With GGA-PBEsol, we obtain for tetradymite-type Bi2Se2Te a computed smallest direct gap of 0.495 eV. In the lab, Bi2Se2Te (alloy, R-3m) shows a band gap of 0.25 eV (ARPES at 10-80 K).
Calculations on rhombohedral Mg2SSe (space group R-3m) with HSE06@PBE yield a computed smallest direct gap of 3.776 eV.
With HSE06@PBE, we obtain for rhombohedral SiGe (space group R-3m) a computed smallest direct gap of 0.982 eV.
Calculations on orthorhombic Ta2O5(010) surface (space group Pmmn) (6.6 Å thick layer) with HSE06@PBE yield a computed smallest direct gap of 4.724 eV. In the lab, bulk Ta2O5 (Amm2) shows a band gap of 4.0 eV (powder, diffuse reflectance).
With LAK, we obtain for the (110) surface of zinc-blende CdTe (space group F-43m) (7.0 Å film) a computed smallest direct gap of 1.848 eV. Experiment gives bulk CdTe (zincblende, F-43m) a band gap of 1.56 eV (300 K).
Calculations on a two-dimensional (2D) nanosheet of monoclinic InGa2AlS6 (space group Cm) (2-layer slab) with revPBE+D3(BJ) yield a computed smallest direct gap of 1.071 eV.
With HSE, we obtain for orthorhombic SiSn(100) surface (space group Imm2) (8.4-Å-thick slab passivated with hydrogen) a computed smallest direct gap of 1.738 eV.
With HSE, we obtain for rhombohedral GeBi2Se2Te2 (space group R3m) a computed smallest direct gap of 0.876 eV.
With HSE06@PBE, we obtain for β-Ga2O3(100) surface (11.9 Å thick layer) a computed smallest direct gap of 3.952 eV. Experiment gives bulk Ga2O3 (β, C2/m) a smallest direct gap of 4.9 eV (ARPES).
Calculations on monoclinic InGaSeTe(100) surface (space group C2) (4.2 Å thick layer) with GGA-PBE yield a computed smallest direct gap of 1.486 eV.
With GGA-PBEsol, we obtain for rhombohedral PbSnO2(11-20) surface (space group R3m) (3.8 Å thick layer) a computed smallest direct gap of 2.099 eV.
Calculations on chalcopyrite MgSiN2(110) surface (space group I-42d) (9.8 Å thick layer) with HSE06@PBE yield a computed smallest direct gap of 4.047 eV. In the lab, MgSiN2 (Pna21) shows a smallest direct gap of 6.35 eV (film, optical transmittance).
With HSE06@PBE, we obtain for a two-dimensional (2D) nanosheet of monoclinic CdZnCl4 (space group C2/m) (3-layer slab) a computed smallest direct gap of 5.153 eV.
With r²SCAN+D3(BJ), we obtain for monoclinic CdSbS2Br (space group C2/m) a computed smallest direct gap of 2.002 eV.
With HSE, we obtain for a sheet of Ga2SeS (space group P3m1) (4 layers) a computed smallest direct gap of 2.308 eV.
Calculations on trigonal C2Si(11-20) surface (space group P3m1) (5.9 Å thick layer) with HSE03 yield a computed smallest direct gap of 1.037 eV.